Formula; Symmetry; Case; Method; Remark; Result; observed
ZrMoN2; P-3m1; (0001) biaxial strain, ε = -1.5%; PBE; -; "unit cell dimension a 2.926 Å; unit-cell parameter c 5.892 Å; mass per unit volume 8.181 g/cm³; average nearest-neighbour interatomic distance 2.214 Å; shortest Zr–X distance (X in the first shell) 2.298 Å; first-shell Zr bond distance (max.) 2.298 Å"; -
Ta3Ge2Si4; C2; -; PET-OMat-S (machine-learned potential); -; "G_H 116.5 GPa; VRH-averaged elastic modulus E 284.8 GPa; Voigt-Reuss-Hill Poisson ratio ν_VRH 0.222; speed of sound (longitudinal, polycrystalline) 5.808 km s⁻¹; transverse elastic wave velocity in the polycrystal 3.471 km s⁻¹; Debye temperature from elastic constants 460.9 K"; -
ScRe2SiC; Cmcm; -; PBEsol; -; heat of formation -0.34 eV atom⁻¹; -
BaMnPbBi; Imm2; -; PBEsol; -; net magnetic moment μ 0.01 Bohr magnetons per atom; -
GeSi2; P-3m1; -; PBEsol; without LO-TO splitting; highest phonon wavenumber at q = 0 (without LO–TO splitting) 489 1/cm; -
Li2CdSn; Fm-3m; -; r2SCAN; -; density of states N(E) averaged over approximately E_F ± 0.2 eV 0.326 states/eV per atom; -
NiAs-type MoN; -; [11-20] axis strained uniaxially by +2%; MACE-MPA-0 (machine-learned potential); -; atomic volume 10.0 Å3/atom; unstrained MoN (P63mc): volume = 10.01 Å³/atom (diffraction)
Ca2Hg2CTe; P-6; -; r²SCAN+rVV10; doubtful: it includes the strain energy of another functional's geometry; heat of formation -0.06 eV atom⁻¹; -
TaSiC2; Pm; -; LDA; -; heat of formation 0.06 eV atom⁻¹; -
ordered CdS0.5Se0.5; P3m1; -; PBEsol; -; lowest Γ-point phonon frequency excluding acoustic modes (imaginary reported as negative) 37.04 1/cm; -
ordered AlAs0.5Sb0.5; R3m; (0001) biaxial strain, ε = -1.5%; PBE+D3(BJ); -; "elastic strain energy 5.193 meV atom⁻¹; mean in-plane stress σ_∥ (positive = tensile) -2.093 GPa"; -
Ge2Sc2S5; P-3m1; -; PBE; doubtful: it includes the strain energy of another functional's geometry; heat of formation -1.12 eV atom⁻¹; -
ordered Mg0.5Zn0.5GeO3; C2/c; -; SevenNet-l3i5 (machine-learned potential); -; atomic volume 11.6 Å3/atom; -
BiTaO4; Cmmm; -; PBEsol; -; atomic volume 14.1 Å3/atom; BiTaO4 (Pnna): volume = 13.72 Å³/atom (diffraction)
CaRu2ZrO6; R32; -; PBEsol; -; atomic volume 10.8 Å3/atom; -
ordered Ge0.125Si0.875; Pmm2; [100]–[010] shear strain: +3%; LDA; -; lowest Γ-point phonon frequency excluding acoustic modes (imaginary reported as negative) 108.8 1/cm; -
PI3; R-3; -; rev-vdW-DF2; -; atomic volume 36.8 Å3/atom; -
HfPtS4; P2/m; biaxially strained by -3.6% in the (100) plane, cell otherwise fixed; rev-vdW-DF2; -; "average nearest-neighbour interatomic distance 2.435 Å; shortest Hf–X distance (X in the first shell) 2.508 Å; first-shell Hf bond distance (max.) 2.515 Å"; -
VAlO3; R3c; spin-unpolarized; PBE; -; atomic volume 9.4 Å3/atom; -
RbFeCl3; P63/mmc; (0001) biaxial strain, ε = -2%; PBEsol; -; atomic volume 23.5 Å3/atom; -
YCo2Pb2; I4/mmm; -; PBEsol; -; atomic volume 20.3 Å3/atom; -
CoAs; Cmc21; -; PET-OMat-S (machine-learned potential); -; heat of formation -0.26 eV atom⁻¹; CoAs (Pnma): formation enthalpy = -40.6 kJ/mol (298.15 K)
Sn2ZrS5Se; P3m1; -; GLLB-SC; -; electron effective mass m* 0.54 mₑ; -
NaZn2Ge2; I4/mmm; -; PBEsol; -; calculated band gap 0.00 eV; -